First-principles data

HfZr2MoN4 (Cm) by MACE-MPA-0 (machine-learned potential) => Hill shear modulus 113.4 GPa, E_VRH 297.6 GPa, Poisson's ratio ν_H in the Hill approximation 0.312, polycrystalline P-wave velocity 6.806 km s⁻¹, aggregate shear-wave velocity V_S 3.557 km s⁻¹, Debye temperature Θ_D from the average sound velocity 519.2 K
TiMoN2 (P-6m2) by revTPSS => D(E) averaged from about 0.4 eV below to about 0.4 eV above E_F 0.312 states/eV per atom
Sb2SeTe2, isolated sheet, bilayer, 0° twist, Se atop Sb by HSE06 (remark: doubtful) => VBM depth below vacuum 4.59 eV
ordered InSe0.5S0.5, isolated sheet, bilayer, one layer rotated by 180°, S directly above In by PBEsol+D3(BJ) => theoretical electronic band gap 1.34 eV
SbNbC2, isolated sheet by LDA => ΔH_f 0.72 eV/atom
V6NiSi (Pm-3), 1/1 superlattice by PBEsol => ΔH_f -0.31 eV/atom
fcc gold by PBEsol => Drude plasma energy ħω_p averaged over directions 8.944 eV, directionally averaged resistivity–mean free path product 8.345 10⁻¹⁶ Ω m² [experimental value: plasma energy 9.03 eV (Drude fit by eye to infrared optical constants)]
ordered Zr0.5Ti0.5N (P-3m1), 4/4 superlattice by PBE => D(E) averaged from about 0.4 eV below to about 0.4 eV above E_F 0.351 states/eV per atom